When Ti2GaN (space group P63/mmc) is calculated with RPBE, the K_0 is 148 GPa. As measured, it has a bulk modulus of 189 GPa (hexagonal, fit to compression data up to about 50 GPa).
We ran HSEsol on cubic ruthenium diselenide and found that its unit cell dimension a is 5.885 Å. Experimentally, it has a = 5.942 Å (powder, 300 K, synchrotron X-ray diffraction).
We ran DFT-PBEsol on barium titanium germanate (space group Cmm2) (remark: of the electrons alone, at long wavelengths) and found that its optical index n is 1.88 and its Δn is 0.0385.
When rhombohedral LAO (space group R-3c) is calculated with DFT-PBEsol, the calculated minimum direct energy gap is 3.96 eV. In the lab, LaAlO3 (R-3c) shows a band gap of 5.6 eV (single crystal, optical measurement).
We ran r2SCAN0 on K4Ge(P2S6)2 (space group C2/c) (on the r2SCAN+rVV10 structure) and found that its calculated energy band gap is 4.1 eV. In experiments on K4Ge(P2S6)2 (monoclinic), the band gap is 3.0 eV (single crystal).
We ran LAK on rock-salt NaCl (space group Fm-3m) and found that its second-order elastic constant C33 is 70.2 GPa, its second-order elastic constant C44 is 14.1 GPa and its second-order elastic constant C66 is 14.1 GPa. Experimentally, NaCl (Fm-3m) has a C44 of 13.3 GPa (single crystal, 295 K) and a C66 of 12.8 GPa (single crystal).
We ran PBE0 on A15 V3Ir and found that its mean atomic volume is 13 A^3/atom. Experiment gives it a volume of 13.70 Å³/atom (diffraction).
We ran DFT (LDA) on zinc aluminate spinel and found that its mean atomic volume is 9 A^3/atom. When it is measured, the volume is 9.46 Å³/atom (diffraction).